Computed values

[PET-OMat-S (machine-learned potential)] CaCdPCl [Pmm2]: average volume per atom = 24 Å³ per atom
[PET-OMat-S+D3(BJ) (machine-learned potential)] MgSn2Zn3Se6 [P31m, #157]: average volume per atom = 28 Å³ per atom
[LDA] RuIrGa2 [P4/mmm, #123]: average volume per atom = 13 Å³ per atom
[PBE+rVV10L] TaNb3Bi4 [Pmm2, #25], under an applied pressure of 6 GPa: average volume per atom = 22 Å³ per atom
[PET-OMat-S (machine-learned potential)] MgGeN2 [P3m1, #156]: average volume per atom = 12 Å³ per atom
[r²SCAN] Y3NbO7 [Cmmm], at 5 GPa: average volume per atom = 13 Å³ per atom
[MACE-MPA-0 (machine-learned potential)] Pd4Ni3 [R-3m, #166]: average volume per atom = 14 Å³ per atom
[LDA] anti-K2NiF4-type Ca4P2O: average volume per atom = 20 Å³ per atom
[r²SCAN] GeS [R3m] (remark: doubtful: it relaxed to a cell whose proportions differ from the given one's by over 8%): average volume per atom = 21 Å³ per atom [measured: GeS (Pnma): volume = 20.48 Å³/atom (diffraction)]
[GGA-PBEsol] CdP4 [P21/c, #14]: average volume per atom = 20 Å³ per atom [measured: volume = 20.67 Å³/atom (diffraction)]
[GGA-PBEsol] Sr2LaRuO6 [R-3] (remark: not the ground state): average volume per atom = 15 Å³ per atom
[GGA-PBE] Sc2BN3 [C2/m]: average volume per atom = 11 Å³ per atom
[SevenNet-l3i5 (machine-learned potential)] Zn2SeTe [P3m1], +2% uniaxial strain along [0001]: average volume per atom = 27 Å³ per atom
[GGA-PBEsol] GeBi2Te4 [I-4m2, #119], under an applied pressure of 2 GPa: average volume per atom = 31 Å³ per atom [measured: GeBi2Te4 (R-3m) at ambient pressure: volume = 29.61 Å³/atom (diffraction)]
[PBE+D3(BJ)] Zr2Sn3Se10 [C2/m, #12], +1% equibiaxial strain in (100): average volume per atom = 25 Å³ per atom
[SevenNet-l3i5+D3(BJ) (machine-learned potential)] BaSrHf2O6 [Pmm2], +1% biaxial strain in the (100) plane (remark: doubtful): average volume per atom = 15 Å³ per atom
[PET-OMat-S (machine-learned potential)] ZrCuSn2 [P4/nmm, #129]: average volume per atom = 20 Å³ per atom
[rVV10] PbBr2 [R-3m, #166], starting from R-3m structure 1: average volume per atom = 36 Å³ per atom [measured: PbBr2 (Pnma): volume = 30.34 Å³/atom (diffraction)]
[PBE+D3(BJ)] BiTaTe4 [P-6m2, #187]: average volume per atom = 28 Å³ per atom
[PBE+D3(BJ)] AgSbO2 [P4mm, #99]: average volume per atom = 15 Å³ per atom
[r²SCAN] In2GaAlAs4 [R3m]: average volume per atom = 26 Å³ per atom
[GGA-PBEsol] Sr2Cu3O5 [Immm], -1% biaxial strain in the (100) plane: average volume per atom = 12 Å³ per atom
[EAM (force field)] Pt5AgCu3Al3 [P2/m, #10], -3% equibiaxial strain in (100) (remark: doubtful: it relaxed to a cell whose proportions differ from the given one's by over 8%): average volume per atom = 14 Å³ per atom
[GGA-PBE] Sc2C [P-3m1]: average volume per atom = 18 Å³ per atom